Computed values

CrB2 [P6_3/mmc, #194] / HISS / volume per atom 7.4 Å³ per atom; vs lab value: CrB2 (P6/mmm): volume = 7.82 Å³/atom (diffraction)
wurtzite SiGe [P6_3mc, #186], -2.4% biaxial strain parallel to (0001) / GFN1-xTB (tight binding) / volume per atom 22.4 Å³ per atom
LaIrCu [P-6m2, #187] / PET-OMat-S (machine-learned potential) (remark: without LO-TO splitting) / maximum zone-center phonon frequency (no LO-TO splitting) 213 cm⁻¹
Mg6La4CuAg [Fmm2, #42] / PBEsol / longitudinal acoustic velocity (polycrystalline average) 3.754 km/s / polycrystalline transverse sound velocity 2.051 km/s / θ_D^el 231.6 K
Fe3MoAl2 [P3m1, #156] / MACE-MPA-0 (machine-learned potential) / volume per atom 12.9 Å³ per atom
TlScCl2F4 [C2/m, #12] / PET-MAD-S 1.6 (machine-learned potential) (remark: without LO-TO splitting) / maximum zone-center phonon frequency (no LO-TO splitting) 500 cm⁻¹
MgCdSi2As4 [I-4, #82] / PBEsol / volume per atom 23.6 Å³ per atom
LiCuInAlTe3S [P1, #1] / HSE06 / volumetric mass density 4.744 g/cm3 / nearest-neighbor distance averaged over all atoms 2.470 Å / lattice parameter a 6.006 Å / b 6.082 Å / c-axis lattice parameter 7.321 Å / average distance from Te to its 4 nearest neighbors 2.698 Å
Ca2AlVO6 [Fm-3m] / PET-MAD-S 1.6 (machine-learned potential) / G_VRH 122.1 GPa / VRH-averaged elastic modulus E 302.9 GPa / elastic tensor component C11 340.6 GPa / elastic tensor component C12 121.1 GPa / elastic tensor component C44 131.1 GPa / ν (Hill average) 0.240
Ca2CN2BrI [Cm] / PET-MAD-S 1.6 (machine-learned potential) (remark: without LO-TO splitting) / maximum zone-center phonon frequency (no LO-TO splitting) 1990 cm⁻¹
TaV2N3 [P4/mmm] / PBEsol / elastic tensor component C33 499.7 GPa / elastic tensor component C44 72.45 GPa / ν (Hill average) 0.343 / longitudinal acoustic velocity (polycrystalline average) 7.139 km/s / polycrystalline transverse sound velocity 3.493 km/s / θ_D^el 527.9 K
Ga3AlSb2As2 [Fmm2, #42] / WC (remark: doubtful: the gap is so narrow that the bands may be crossed or inverted) / calculated E_g 0.11 eV
Pt2CuLi [Fm-3m, #225] / PBEsol / volume per atom 12.8 Å³ per atom
VInF3 [Pm-3m, #221], -3% biaxial strain parallel to (111) / WC / volume per atom 14.0 Å³ per atom
Zr3NiPdCuAl3 [P-6, #174] / PBEsol (remark: without LO-TO splitting) / maximum zone-center phonon frequency (no LO-TO splitting) 343 cm⁻¹
Al3AsSb2 [I-4m2, #119], +3% strain along [001], no Poisson relaxation / r2SCAN / nearest-neighbor distance averaged over all atoms 2.610 Å / shortest center-to-vertex distance in the Sb coordination polyhedron 2.676 Å / distance from antimony to the furthest atom in its first coordination sphere 2.676 Å
C2Cl4S2 [P2_1/c, #14], pressurized to 3 GPa / rVV10 / lowest Γ-point phonon frequency excluding acoustic modes (imaginary reported as negative) 47.49 cm⁻¹
Ga5SbAs4 [I-4, #82] / GFN1-xTB (tight binding) / K_0 56 GPa
monoclinic Cu2GeS3 [Cc, #9], +1.6% axial strain in the [001] direction / PBEsol (remark: without LO-TO splitting) / maximum zone-center phonon frequency (no LO-TO splitting) 386 cm⁻¹
TaGa [P21/m] / PET-MAD-S 1.6 (machine-learned potential) / maximum zone-centre vibrational frequency of the computational cell 283.2 cm⁻¹
CoAsS4 [C2/m, #12] / vdW-DF2 / volume per atom 20.8 Å³ per atom
ScLa2Y [P4/mmm, #123] / PET-OMAD-S (machine-learned potential) (remark: doubtful: it relaxed to a cell whose proportions differ from the given one's by over 8%; without LO-TO splitting) / maximum zone-center phonon frequency (no LO-TO splitting) 128 cm⁻¹
MoP [P63/mmc] / MS1 / electronic density of states near the Fermi level (within about 0.2 eV) 0.415 states/eV per atom / average band velocity magnitude at E_F 6.063 10⁵ m/s / ΔE relative to the WC-type structure 54.05 meV per atom
Cd3Sn2SeTe4 [I4mm, #107], at the lattice parameters of Pb3Sn2SeTe4 / optB88-vdW (remark: doubtful: a control may not isolate what it is meant to, or may not be quite as described) / electronic density of states near the Fermi level (within about 0.2 eV) 0.271 states/eV per atom
Ta2NbWS6 [R3] / HSE06 / electronic density of states near the Fermi level (within about 0.2 eV) 0.469 states/eV per atom
Ba2AuSb [Fm-3m] / PBEsol / ν (Hill average) 0.281 / longitudinal acoustic velocity (polycrystalline average) 2.899 km/s / polycrystalline transverse sound velocity 1.599 km/s / θ_D^el 164.9 K
MgLaAu2Zn2 [P-3m1, #164] / r2SCAN / electronic density of states near the Fermi level (within about 0.2 eV) 0.563 states/eV per atom / direction-averaged Drude plasma frequency 4.809 eV / free-carrier plasma energy in the ab plane 5.262 eV / c-axis Drude plasma frequency 3.741 eV / ⟨ρλ⟩ (orientational average) 13.02 10⁻¹⁶ Ω m² / in-plane ρλ product 11.40 10⁻¹⁶ Ω m²
Mg2SiGeAs4 [I-4] / LDA / formation energy from the elements -0.28 eV atom⁻¹
Al3Ru2 [P-3m1] / TM / formation energy from the elements -0.36 eV atom⁻¹
Ta5Ru [C2/m, #12], -1.5% axial strain in the [010] direction / PET-OMat-S (machine-learned potential) / volume per atom 17.4 Å³ per atom
TaAgCu2 [Fm-3m, #225] / r2SCAN / formation energy from the elements 0.24 eV atom⁻¹
Li2NaInCl6 [R3, #146], -2.4% biaxial strain parallel to (10-10) / CAM-B3LYP / calculated E_g 8.10 eV